Computed values

compound	symmetry	system	theory	remark	result	lab value
LaS₃Tl₃	P2₁/m	-	r2SCAN+rVV10	-	ρ 6.52 g cm⁻³; decomposition energy ΔE_d (compound minus competing phases) 6 meV per atom; cohesive energy E_c 4.08 eV atom⁻¹	-
SiO2	I-42d	-	HSE	-	theoretical energy band gap 7.73 eV	SiO2 (P3121): band gap = 8.6 eV (XPS valence edge plus core-level electron energy loss onset)
BGaGe₂O₁₂Si₂Tl₂	I4̄	-	r²SCAN	-	ΔE_f -2.17 eV atom⁻¹	-
Ca4GeSi	Cmmm	(100) surface	r²SCAN	-	surface formation energy 0.56 J/m2	-
(105)-oriented Br₂Na₇S surface	P4/mmm	-	r2SCAN+rVV10	perhaps lowered by a distortion	surface formation energy 0.14 J/m2	-
Na2CeNiO4	P4122	-	r2SCAN+U	-	volume per atom 12.4 A^3/atom	-
AlN₃OSiW	P3m1	temperature: 300	r2SCAN+rVV10	-	maximum directional lattice thermal conductivity at 300 K from the Boltzmann transport equation with r2SCAN 228.85 W/m·K; directionally averaged lattice thermal conductivity κ_l at 300 K for a monoisotopic composition (Peierls–Boltzmann equation, r2SCAN) 164.42 W/m·K; four-phonon scattering rate of heat-carrying phonons normalized to their total rate at 300 K (Boltzmann equation, r2SCAN functional) 1.3 %; MFP below which phonons contribute 50% of κ_lat at 300 K (r²SCAN, BTE) 177.3 nm; a-axis lattice thermal conductivity at 300 K (r2SCAN, phonon BTE) 228.85 W/m·K; BTE-calculated b-direction phonon thermal conductivity κ_ph at 300 K in r2SCAN 228.85 W/m·K	-
Co₃Cu₄GaO₈	R3̄m	-	r2SCAN+U	-	ΔE_f -1.19 eV atom⁻¹	-
Co₃Mn₇O₁₁	P2₁	-	r2SCAN+U	the magnetic order is undecided	maximum local magnetic moment 4.03 Bohr magnetons; spontaneous magnetization 0.27 T; energy by which FM order is favored over the best competing order -92 meV per magnetic atom	-
C₁₂NSi₁₃	R3	-	r2SCAN, for the best-conducting or the mean polarisation	-	ħω_p of the lowest plasmon (most conductive polarisation or polarisation average) 1.34 eV	-
L12 MnPd₃	-	-	r²SCAN	-	ΔE_f -0.36 eV atom⁻¹	-
(0001)-oriented As₂HfLi₂ surface	P3̄m1	-	r2SCAN+rVV10	-	surface formation energy 0.48 J/m2	-
(100)-oriented pyrochlore Ge₂O₇Sc₂ surface	-	-	r2SCAN+rVV10	-	ionization energy 6.59 eV	-
chalcopyrite CdSiAs2	I-42d	-	r2SCAN+rVV10	-	lightest principal electron mass 0.08 mₑ; heaviest principal electron mass 0.09 mₑ; energy separation to the next conduction band at the CBM 0.23 eV; closest approach in energy of the next band to the lowest conduction band in the vicinity of the CBM 0.16 eV; absolute CBM offset between spin channels 0.00 eV; effective hole mass m_h* along the direction of smallest mass 0.17 mₑ	-
(110)-oriented B₁₂Y surface	Fm3̄m	-	r²SCAN	-	surface formation energy 2.65 J/m2	-
Ag2ZnSnS4	Pc	-	r2SCAN+rVV10	-	volume per atom 22.7 A^3/atom	-
C₅MoReW₃	Pm	-	r²SCAN	-	ρ 14.42 g cm⁻³; decomposition energy ΔE_d (compound minus competing phases) 10 meV per atom; cohesive energy E_c 7.66 eV atom⁻¹; total density of states (TDOS) at E_F 0.15 per eV per atom	-
BBa₃N₃	P2₁2₁2₁	-	r²SCAN	-	compression modulus 43 GPa	-
CrN2H2	P63/mmc	-	r2SCAN+rVV10 with the gap of HSE06, with independent particles	-	maximum refractive index over all polarization directions at a wavelength of 1550 nm 3.84	-
Na2CN2	C2/m	-	HSE	-	theoretical energy band gap 4.56 eV	-
wurtzite GaSb	-	temperature: 300	r2SCAN+rVV10	-	maximum directional lattice thermal conductivity at 300 K from the Boltzmann transport equation with r2SCAN 30.67 W/m·K; directionally averaged lattice thermal conductivity κ_l at 300 K for a monoisotopic composition (Peierls–Boltzmann equation, r2SCAN) 29.96 W/m·K; relative weight of four-phonon processes in the scattering of heat-conducting phonons at 300 K from r2SCAN with van der Waals interactions 20 %; MFP below which phonons contribute 50% of κ_lat at 300 K (r²SCAN, BTE) 270.8 nm; a-axis lattice thermal conductivity at 300 K (r2SCAN, phonon BTE) 30.67 W/m·K; BTE-calculated b-direction phonon thermal conductivity κ_ph at 300 K in r2SCAN 30.67 W/m·K	GaSb (F-43m): thermal conductivity = 36 W/(m K) (300 K, handbook value)
(110)-oriented PbTeTi₆ surface	Pm3̄	-	r2SCAN+rVV10	-	surface formation energy 1.70 J/m2	-
Cr3TcB8	Pm	(100) surface, no spin	GGA-PBEsol	-	surface formation energy 3.05 J/m2	-
N₄Ta₂Y	Cmcm	-	r²SCAN	-	total magnetic moment per atom 0.00 μB/atom	-
Cs₂STe₂	Cc	-	r2SCAN+rVV10	-	volume per atom 40.3 A^3/atom	-
(112̄0)-oriented HgSn₄ surface	P6/mmm	-	r²SCAN	-	surface formation energy 0.36 J/m2	-
(110)-oriented Ag₃HfPd₂ surface	P4/mmm	-	GGA-PBEsol	-	vacuum work function 4.55 eV	-
Au₁₁Ga₂₀K	P4/mmm	-	r2SCAN+rVV10	-	shear elastic modulus 18 GPa; Young's modulus 51 GPa	-
MgSe₈Zn₇	F4̄3m	-	r²SCAN	-	ρ 4.99 g cm⁻³; decomposition energy ΔE_d (compound minus competing phases) 9 meV per atom; cohesive energy E_c 2.93 eV atom⁻¹	-
(110)-oriented AlCsO₂ surface	I4/mmm	-	r²SCAN	may be polar	surface formation energy 1.58 J/m2	-
C₅Ti₄Zr	I4/m	-	r²SCAN	-	ΔE_f -0.93 eV atom⁻¹	-
SrLaTi2O5N	Pc	-	r2SCAN with the gap of HSE06, with independent particles	-	imaginary refractive index k of the film at 532 nm 0.00; refractive index n of the film at 532 nm 2.62	-